{"compound": "monoclinic CaGeO3", "space_group": "No. 15", "system": "evaluated at temperature T = 600 K", "method": "DFT-r2SCAN", "lattice thermal conductivity κL in the a direction [W m-1 K-1]": 2.4, "lattice thermal conductivity along [010] [W m-1 K-1]": 2.1, "κL,c [W m-1 K-1]": 3.4}
{"compound": "monoclinic Mg(IO3)2", "space_group": "No. 4", "method": "DFT-r2SCAN", "enthalpy of formation [eV atom⁻¹]": -1.0}
{"compound": "orthorhombic TaNiTe5", "space_group": "No. 63", "system": "electron carriers", "method": "HSE06+SOC", "S at carrier concentration 1e+18 cm⁻³ and T = 900 K [μV K⁻¹]": -4, "S at carrier concentration 1e+19 cm⁻³ and T = 900 K [μV K⁻¹]": -4, "S at carrier concentration 1e+20 cm⁻³ and T = 900 K [μV K⁻¹]": -4, "S at carrier concentration 1e+21 cm⁻³ and T = 900 K [μV K⁻¹]": -4}
{"compound": "cubic PtGeTe", "space_group": "No. 198", "system": "evaluated at temperature T = 600 K", "method": "DFT-r2SCAN", "median mean free path Λ of thermal energy carriers [nm]": 48, "median group speed of heat-conducting phonon modes [km s⁻¹]": 2.4, "median relaxation time of heat-carrying phonons [ps]": 20}
{"compound": "Zn2SnSiN4", "space_group": "I-4", "method": "DFT-r2SCAN", "enthalpy of formation [eV atom⁻¹]": -0.5}
{"compound": "orthorhombic Rb2LiPO4", "space_group": "No. 36", "method": "DFT-r2SCAN", "atomic volume [Å³/atom]": 16, "measured": "volume 15.45 Å³/atom (296 K, diffraction)"}
{"compound": "stannite Ag2CdSnS4", "system": "electron carriers", "method": "HSE06+SOC", "largest ratio of power factor to scattering time at room temperature [×10¹⁰ W/(m K² s)]": 1.6, "largest ratio of power factor to scattering time at 600 K [×10¹⁰ W/(m K² s)]": 4.4, "largest ratio of power factor to scattering time at 900 K [×10¹⁰ W/(m K² s)]": 7.9}
{"compound": "orthorhombic Sc3NiC4", "space_group": "No. 71", "method": "DFT-r2SCAN", "ħω_p [eV]": 2.6, "rms Fermi velocity [×10⁶ m/s]": 0.37, "total DOS at the Fermi level (both spins) [per eV per atom]": 0.22, "electron–phonon mass-enhancement parameter λ": 0.27, "electron–phonon transport coupling constant λtr": 0.28, "phonon energy ħω where cumulative λtr(ω) reaches λtr/2 [meV]": 45}
{"compound": "monoclinic Ag2CdSnSe3S", "space_group": "No. 8", "system": "p-type carriers", "method": "HSE06+SOC", "S at carrier concentration 1e+18 cm⁻³ and T = 900 K [μV K⁻¹]": 506, "S at carrier concentration 1e+19 cm⁻³ and T = 900 K [μV K⁻¹]": 490, "S at carrier concentration 1e+20 cm⁻³ and T = 900 K [μV K⁻¹]": 304, "S at carrier concentration 1e+21 cm⁻³ and T = 900 K [μV K⁻¹]": 151}
{"compound": "hexagonal Cs3Mo2Cl9", "space_group": "No. 194", "method": "DFT-HSE06", "electronic contribution to the dielectric constant": 3.05, "real part of the refractive index": 1.75, "optical birefringence": 0.083, "reflectivity below the band gap": 0.074, "electronic polarisability [Å³ per formula unit]": 39.6}
{"compound": "rhombohedral CaBi2MnO6", "space_group": "No. 146", "system": "evaluated at temperature T = 300 K", "method": "r2SCAN+U", "frequency at 50% cumulative lattice thermal conductivity for 100 nm grains [cm-1]": 49, "frequency at 90% cumulative lattice thermal conductivity for 100 nm grains [cm-1]": 234}
{"compound": "Ti5Al2C3 MAX phase", "method": "DFT-r2SCAN", "∂Pa/∂T at constant strain at room temperature [MPa/K]": 3.2, "∂Pb/∂T at constant strain at room temperature [MPa/K]": 3.2, "thermal pressure slope ∂Pth/∂T along c at room temperature [MPa/K]": 2.7}
{"compound": "cubic Ag3Sn2Si3P6", "space_group": "No. 217", "method": "r2SCAN+SOC", "remark": "The undoped crystal's own electrons and holes change the coefficient by 10 μV/K or more up to 10¹⁸ per cm³ at 300 K, up to 10¹⁹ at 600 K and up to 10²⁰ at 900 K, and the second set's often at heavier doping and lower temperature too. Those values, of which some even have their sign reversed, hang on the gap, and on giving electrons and holes the same relaxation time. r2SCAN usually makes a gap too narrow. HSE06 gives these bands a gap of 0.49 eV", "undoped thermopower S at room temperature with relaxation time inversely proportional to the DOS [μV K⁻¹]": -524, "undoped thermopower S at 600 K with relaxation time inversely proportional to the DOS [μV K⁻¹]": -186, "undoped thermopower S at 900 K with relaxation time inversely proportional to the DOS [μV K⁻¹]": -39}
{"compound": "hexagonal TmMgGa", "space_group": "No. 189", "method": "r2SCAN+SOC", "remark": "The undoped crystal's own electrons and holes change the coefficient by 10 μV/K or more up to 10²⁰ per cm³ at 300 K, up to 10²¹ at 600 K and up to 10²¹ at 900 K, and the second set's often at heavier doping and lower temperature too. Those values, of which some even have their sign reversed, hang on the overlap, and on giving electrons and holes the same relaxation time. r2SCAN can close a real gap. In the DFT code and without spin-orbit coupling, HSE06 gives these bands no gap", "Seebeck coefficient at zero doping and T = 300 K [μV K⁻¹]": -18, "Seebeck coefficient at zero doping and T = 600 K [μV K⁻¹]": -34, "Seebeck coefficient at zero doping and T = 900 K [μV K⁻¹]": -38}
{"compound": "orthorhombic FeOCl", "space_group": "No. 59", "system": "evaluated at temperature T = 300 K", "method": "r2SCAN+U+rVV10", "median speed of heat-carrying phonons along the highest-κ direction [km s⁻¹]": 3.1, "median relaxation time τ of the heat carriers in the direction of maximum thermal conductivity [ps]": 14}
{"compound": "monoclinic Cs2Ga2As2O", "space_group": "No. 12", "method": "r2SCAN+rVV10", "remark": "without LO-TO splitting", "highest Γ-point phonon frequency [cm-1]": 647}